DFT results

Within MS-PBEl, LaMn₂AlGaB (P4mm, no. 99) (remark: doubtful) is found to have a formation energy from the elements of -0.37 eV per atom.
Ti₂VAu (P4/mmm, no. 123) was studied in GGA-PBEsol, where its C33 equals 193.0 GPa, its C44 equals 71.16 GPa, its polarization-averaged intraband plasma energy equals 4.898 eV, its in-plane Drude plasma frequency equals 5.221 eV, its Drude ħω_p (c-axis component) equals 4.180 eV and its product of resistivity and electron mean free path, averaged over directions equals 8.124 10⁻¹⁶ Ω m².
Zn₃BN₃ (P4/mmm, no. 123) was studied in MACE-MPA-0 (machine-learned potential), where its formation energy from the elements equals -0.02 eV per atom.
Within TM, YCu₄Si₂ (I4/mmm, no. 139) is found to have a calculated band-gap energy of 0.00 eV.
Within r²SCAN, AgAlGeSeS₃ (P1, no. 1) (remark: doubtful) is found to have a harmonic mean of the directional hole effective masses of 1.347 m_e.
Within SOGGA, Cd₂Zn₃Te₅ (I-4m2, no. 119) is found to have a ΘD (elastic) of 192.6 K.
Within SevenNet-0 (machine-learned potential), CoPd₅ (P-62m, no. 189) is found to have a bulk modulus of 172 GPa.
Pd (Fm-3m) (-0.8% uniaxial strain along [111]) was studied in GFN1-xTB (tight binding), where its volume equals 15.8 Å³/atom. Experimentally, unstrained Pd (Fm-3m) has a volume of 14.75 Å³/atom (diffraction).
Within GGA-PBEsol, In₆AlP₇ (I-4m2, no. 119) is found to have an electron effective mass m* of 0.07 m_e.
Within r²SCAN, OF₂ (I4₁/amd, no. 141) (at 2 GPa) is found to have a calculated band-gap energy of 3.85 eV.
Within r2SCAN-L, GePbSi₂C₃Sn (Cm, no. 8) is found to have a density of states N(E) averaged over approximately EF ± 0.2 eV of 0.071 states/eV per atom.
Within AK13, Al₂TeSe₄ (I4/m, no. 87) is found to have a harmonic mean of the directional hole effective masses of 1.571 m_e.